Computed values

formula; symmetry; case; observed; theory; remark; highest Γ-point phonon frequency [cm⁻¹]
2H-CuGaO2; P63/mmc; -; CuGaO2 (rhombohedral delafossite, R-3m): highest zone-centre phonon = 729 cm⁻¹ (Raman spectroscopy); PBEsol; without LO-TO splitting; 749
HfWN2; P3m1, No. 156; -; -; PET-OMat-S (machine-learned potential); without LO-TO splitting; 585
tetragonal LaOBiS2; -; +0.75% [110] uniaxial strain; -; PET-MAD-S 1.6+D3(BJ) (machine-learned potential); without LO-TO splitting; 496
Pb6MgSe7; R-3m, No. 166; -; -; GFN1-xTB (tight binding); without LO-TO splitting; 205
ZrSSe; -; sheet, +1% biaxial strain in its plane; -; PBEsol; without LO-TO splitting; 313
SiGe; Pmna, No. 53; ε_biax = -2% in the (001) plane; Si0.5Ge0.5 (diamond-type random alloy, Fd-3m): highest zone-centre phonon = 490 cm⁻¹ (film, 300 K, Raman scattering); Tersoff (force field); without LO-TO splitting; 533
wurtzite GaAs; -; -; GaAs (P63mc): highest zone-centre phonon = 267 cm⁻¹ (nanostructure, Raman scattering at room temperature); SevenNet-0 (machine-learned potential); without LO-TO splitting; 220
MoSeTe; R3m, No. 160; +2.4% biaxial (0001) strain at constant perpendicular cell length; -; LDA; without LO-TO splitting; 313
WSiC2; P63mc, No. 186; in the unit cell of TiSiC2; -; PBE; without LO-TO splitting; 786
NiAs-type TiS; -; ε_biax = +0.75% in the (0001) plane; -; LDA; without LO-TO splitting; 371
Sb2Se2Te; -; sheet, +3% biaxial strain in its plane; -; PBE; without LO-TO splitting; 174
WTiS2Se2; Cm, No. 8; -; -; GFN1-xTB (tight binding); without LO-TO splitting; 385
alpha-WO3; P4/nmm, No. 129; +2.25% [001] uniaxial strain; -; PET-OMat-S (machine-learned potential); without LO-TO splitting; 994
PtSe2; -; 2D sheet, in-plane strain: -2%, biaxial; -; PBE; without LO-TO splitting; 225
InGaPSb; P3m1, No. 156; ε_biax = +2.4% in the (0001) plane; -; PET-OMat-S (machine-learned potential); without LO-TO splitting; 304
ZrSn2SiO8; Cmm2, No. 35; -; -; MACE-MPA-0 (machine-learned potential); without LO-TO splitting; 774
Al4P2AsSb; Pmm2, No. 25; uniaxially strained by +3% along [001], zero transverse strain; -; PBEsol; without LO-TO splitting; 383
MgZnSn2O6; Pmc21, No. 26; -; -; rigid-ion Morse (force field); without LO-TO splitting; 785
TeMoO6; Pmm2, No. 25; -; -; SevenNet-l3i5 (machine-learned potential); without LO-TO splitting; 788
wurtzite HgTe; P63mc; +0.75% biaxial strain in the (11-20) plane; HgTe (zinc blende, F-43m): highest zone-centre phonon = 116 cm⁻¹ (film, 1.5 K, resonant Raman scattering); Stillinger-Weber (force field); without LO-TO splitting; 170
CaZn6O7; Imm2, No. 44; -; -; rigid-ion Morse (force field); without LO-TO splitting; 665
B2 CoAl; Pm-3m, No. 221; +1.5% [001] uniaxial strain; -; MEAM (force field); without LO-TO splitting; 303
HfSiO4; I41/amd, No. 141; -; highest zone-centre phonon = 1018 cm⁻¹ (Raman spectroscopy); PBEsol; without LO-TO splitting; 1017
NaLiS2; P3m1, No. 156; -; -; SevenNet-l3i5 (machine-learned potential); without LO-TO splitting; 408
hcp Pd; P63/mmc, No. 194; -; -; CHGNet 0.3.0 (machine-learned potential); without LO-TO splitting; 173
Ba2ZrTiO6; Fm-3m, No. 225; -; -; PBEsol; without LO-TO splitting; 771
InAlN2; P3m1, No. 156; +2% biaxial (0001) strain at constant perpendicular cell length; -; PET-OMat-S (machine-learned potential); without LO-TO splitting; 665
zincblende InP; F-43m, No. 216; ε_biax = -1.5% in the (001) plane; unstrained InP (zincblende, F-43m): highest zone-centre phonon = 308.2 cm⁻¹ (4.2 K, quoted from earlier work); GFN1-xTB (tight binding); without LO-TO splitting; 341
ScGaO3; R32, No. 155; -; -; PBE; without LO-TO splitting; 627
WS2; -; 2D sheet, in-plane strain: +1.5%, biaxial; -; revPBE; without LO-TO splitting; 411
ThVB4; Cmmm; -; -; PBEsol; without LO-TO splitting; 908
Ga3AlP4; Pmm2, No. 25; +1.12% [100]/[010] shear strain; -; PBEsol; without LO-TO splitting; 442